When rock-salt MgO is calculated with HSE06, the calculated smallest direct band-gap energy Eg,dir is 6.54 eV. Experiment gives MgO (Fm-3m) a band gap of 7.8 eV (direct). When CsTlSnSe3 (Cmc21) is calculated with r2SCAN+rVV10, the magnetization M is 0.00 μ_B/atom. We ran r2SCAN on Hf3Mn2Si3 (#193) and found that its magnetization M is 0.00 μ_B/atom. When RbAu2As (#141) is calculated with r2SCAN+rVV10, the volume per atom is 32.5 Å³ per atom. When AcP (#225) is calculated with PBE, the volume per atom is 31.2 Å³ per atom. When CuFeS2 (I-42d) is calculated with HSE06, the calculated smallest direct band-gap energy Eg,dir is 1.71 eV. As measured, CuFeS2 (I-42d) has a smallest direct gap of 0.76 eV (film, spectroscopic ellipsometry). When Mn2TiO4 (Imma) is calculated with r2SCAN+U, the volume per atom is 11.7 Å³ per atom. Experimentally, Mn2TiO4 (Fd-3m) has a volume of 11.67 Å³/atom (diffraction). We ran r2SCAN+rVV10 on MoBr3 (#59) and found that its magnetization M is 0.50 μ_B/atom.